Calculated properties

## Zr4WC4 (I4/m)
HSE12s results
calculated Eg: 0.00 eV

## La5Pb2O12 (C2/m)
EV93 results
calculated Eg: 0.00 eV

## HfGe3 (Cmcm)
DFT-HSE06 results
calculated Eg: 0.00 eV

## NiAgCu5 (R3m)
r2SCAN+rVV10 results
calculated Eg: 0.00 eV

## Cr3Re4 (I4/mmm), on the lattice of Cr3Mn4
DFT-r2SCAN results
calculated Eg: 0.00 eV

## C9H7As3 (P-1), at a pressure of 4 GPa
CAM-B3LYP results
calculated Eg: 3.43 eV

## YAlGeO5 (Pbam), +4.5% biaxial strain in the (010) plane
DFT-r2SCAN results
calculated Eg: 4.38 eV

## corundum-type V2O3 (R-3c), +1% biaxial strain in the (11-20) plane
MS-B86bl results
calculated Eg: 0.00 eV
measured: unstrained V2O3 (C2/c): band gap 0.6 eV (at an unstated temperature)

## HfZrCu2Ga2 (P-6m2), P-6m2 order with 50% unlike pairs
MGGAC results
calculated Eg: 0.00 eV

## PdPt3GeSi3 (R3m)
DFT-r2SCAN results
calculated Eg: 0.00 eV

## Bi3As5Te6 (Pm), +2% equibiaxial strain in (001), other strain components zero
N12 results
calculated Eg: 0.00 eV

## Cu3SbS4 (P-43m), P-42m ordering
DFT-HSE06 results
remark: doubtful: a label or description may not fit the structure that was computed
calculated Eg: 0.00 eV
measured: Cu3SbS4 (famatinite, I-42m): band gap 0.74 eV (298 K)

## AlHfTaO6 (P42nm)
GW (G₀W₀@r2SCAN) results
calculated Eg: 4.63 eV

## YVO4 (I41/amd), +1% biaxial strain in the (100) plane
DFT-HSE06 results
calculated Eg: 4.52 eV
measured: unstrained YVO4 (zircon, I41/amd): band gap 3.8 eV (single crystal, optical absorption and reflectance)

## In4PAsSb2 (Amm2), at a pressure of 1 GPa
DFT (LDA) results
calculated Eg: 0.00 eV

## Ti4CoNi3 (Cm), Cm order with 25% unlike pairs
DFT-HSE06 results
calculated Eg: 0.00 eV